Calculated properties

EAM (force field) gives ordered W0.8Mo0.2 [R-3m] a volume of 15.9 Å³ per atom. DFT-PBEsol gives ZrMoS5 [I4mm] a volume of 34.5 Å³ per atom. revPBE predicts that WTiO4 [Cmmm] has a volume of 11.2 Å³ per atom. DFT-PBE predicts that Ba2TiPbO6 [Fm-3m] has a volume of 14.6 Å³ per atom. DFT-r2SCAN predicts that ordered Hf0.5Zr0.5O2 [Cmmm] (at 12 GPa) has a volume of 12.0 Å³ per atom. DFT-PBEsol predicts that Pb2TiNbO6 [P4/mmm] has a volume of 12.6 Å³ per atom. rigid-ion Morse (force field) gives Al2TiO5 [Cmc21] (+1% uniaxial strain along [010]) a volume of 10.2 Å³ per atom. DFT-PBEsol gives ordered CdS0.25Se0.25Te0.5 [Pm] (at 2 GPa) a volume of 29.6 Å³ per atom. DFT-PBE predicts that PdFe [Pm-3m] (remark: not the ground state) has a volume of 14.2 Å³ per atom. WC predicts that ordered CsCl0.5Br0.5 [P4/mmm] has a volume of 35.4 Å³ per atom. DFT-PBEsol gives tetragonal SZO [I4/mcm] a volume of 13.7 Å³ per atom. In experiments on SrZrO3 (Pnma), the volume is 13.79 Å³/atom (diffraction). DFT (LDA) predicts that ordered Sn0.25Si0.25Ge0.5 [P3m1] (+1.5% uniaxial strain along [11-20]) has a volume of 24.5 Å³ per atom. GFN1-xTB (tight binding) predicts that ordered InP0.6As0.4 [R3m] has a volume of 27.1 Å³ per atom. DFT-PBEsol predicts that Pt3Ni5Ge3Si5 [Pm] (+1% biaxial strain in the (001) plane) has a volume of 13.6 Å³ per atom. PET-OMAD-S (machine-learned potential) predicts that ordered Hf0.6Zr0.4N [Immm] has a volume of 11.5 Å³ per atom. MACE-MPA-0 (machine-learned potential) predicts that Na2CdSnS4 [I-42m] has a volume of 23.3 Å³ per atom. rigid-ion Morse (force field) gives Zr3GeO8 [Cmmm] a volume of 11.9 Å³ per atom. As measured, Zr3GeO8 (I-42m) has a volume of 10.91 Å³/atom (diffraction). DFT-PBE predicts that orthorhombic strontium stannate [Pnma] has a volume of 13.8 Å³ per atom. In the lab, SrSnO3 (Pnma) shows a volume of 13.07 Å³/atom (diffraction). DFT-PBE predicts that ScInGaN3 [P3m1] has a volume of 11.5 Å³ per atom. SevenNet-l3i5 (machine-learned potential) predicts that MoRe3S4Te4 [R3m] has a volume of 22.4 Å³ per atom. PET-OMat-S (machine-learned potential) predicts that vacancy-ordered double perovskite cesium chloroplatinate [Fm-3m] has a volume of 32.9 Å³ per atom. In experiments on it, the volume is 29.41 Å³/atom (diffraction). SevenNet-l3i5 (machine-learned potential) gives ordered Ga0.125Al0.875N [P3m1] (-0.75% biaxial strain in the (0001) plane) a volume of 10.6 Å³ per atom. vdW-DF2 gives AlCu [P-6m2] a volume of 14.5 Å³ per atom. In experiments on AlCu (C2/m), the volume is 14.03 Å³/atom (diffraction). DFT (LDA) gives ordered Zr0.5Ti0.5O2 [I-4m2] (+2% biaxial strain in the (001) plane) a volume of 12.7 Å³ per atom.